Calculated properties

| Compound | Space group | Case | observed | Functional | Remark | Result |
|---|---|---|---|---|---|---|
| As2I4 | P-1 | - | - | HSE06 hybrid DFT | - | calculated direct gap Eg^dir 2.57 eV |
| tetragonal Ag2MgSiSe4 | #121 | - | - | DD-r²SCANH with spin-orbit coupling | - | difference between the lowest direct and fundamental band gaps (E_dir − Eg) in DD-r2SCANH 0.00 eV |
| UPtB4 | Cmmm | - | - | r2SCAN meta-GGA | - | net magnetization 0.00 μB per atom |
| orthorhombic europium(III) borate (EuBO3) | #19 | U: 5, valence: 3 | - | r²SCAN+U, with Eu³⁺ and U = 5 eV | - | uppermost filled 4f level position calculated with r2SCAN + Hubbard U -3.7 eV; energy position of the first unoccupied 4f state from r²SCAN+U 2.0 eV |
| tetragonal lithium aluminum disulfide (LiAlS2) | #122 | - | - | HSEsol | - | calculated E_gap 4.41 eV |
| orthorhombic BaMnS2 | #62 | - | density = 4.11 g/cm³ (SrZnO2 type, pycnometry) | r2SCAN meta-GGA | - | calculated density 4.19 g/cm³; E_coh 4.61 eV atom⁻¹ |
| 1T-LiTiS2 | P-3m1 | - | - | GGA-PBE | - | ΔHf -1.45 eV atom⁻¹ |
| Au3SI | R3m | - | - | rev-vdW-DF2 | - | net magnetization 0.00 μB per atom |
| Heusler LiIrGa2 | - | - | - | r2SCAN meta-GGA | - | ΔHf -0.53 eV atom⁻¹ |
| orthorhombic lithium iron orthosilicate (Li2FeSiO4) | #24 | - | Li2FeSiO4 (Pmn21): volume = 10.44 Å³/atom (diffraction) | r²SCAN+U | - | volume 10.9 A^3/atom |
| orthorhombic NiFe3O5F | #33 | - | - | r²SCAN+U | - | calculated density 5.05 g/cm³; signed distance to the hull of all other phases (positive above) 43 meV per atom |
| LiSc5S8 | P-1 | - | - | r2SCAN meta-GGA | - | first-step mass loss due to S release 4.6 % |
| monoclinic Cs6Fe4O9 | #5 | - | - | HSE06 hybrid DFT | - | HSE06 band gap 3.72 eV |
| tetragonal LaSmSb | #139 | - | - | r2SCAN meta-GGA | 4f moments left out | net magnetization 0.12 μB per atom |
| orthorhombic YPdIn2 | #63 | - | - | r2SCAN meta-GGA | - | volume 22.0 A^3/atom |
| triclinic PaXeF7 | #1 | - | - | r²SCAN+D4 | - | net magnetization 0.00 μB per atom |
| monoclinic Li2FeSi5O12 | #5 | - | - | r2SCAN meta-GGA | - | ΔHf -2.69 eV atom⁻¹ |
| cubic BaReO3 | #221 | - | - | r²SCAN linear response | - | magnon bandwidth from linear-response theory 348 meV; Curie-Weiss temperature from linear response -1110 K; magnon velocity vm calculated by the linear-response method 122.0 km/s |
| rhombohedral NiCoAc2O6 | #148 | - | - | r²SCAN+U | - | calculated density 9.26 g/cm³; signed distance to the hull of all other phases (positive above) -11 meV per atom |
| NaTaO2 | P63/mmc | - | - | r2SCAN meta-GGA | - | volume 10.8 A^3/atom |
| tetragonal Cs2AsF5 | #107 | - | - | PBE0 | - | net magnetization 0.00 μB per atom |
| Mn2SeS | P-6m2 | - | - | r²SCAN+rVV10 | - | calculated density 5.07 g/cm³; signed distance to the hull of all other phases (positive above) 11 meV per atom; E_coh 4.18 eV atom⁻¹ |
| trigonal CrWF6 | #149 | - | - | r2SCAN meta-GGA | - | r²SCAN-calculated μ_0M_s 0.00 T |
| hexagonal SrZnOSe | #186 | - | - | r²SCAN+rVV10 | - | volume 20.4 A^3/atom |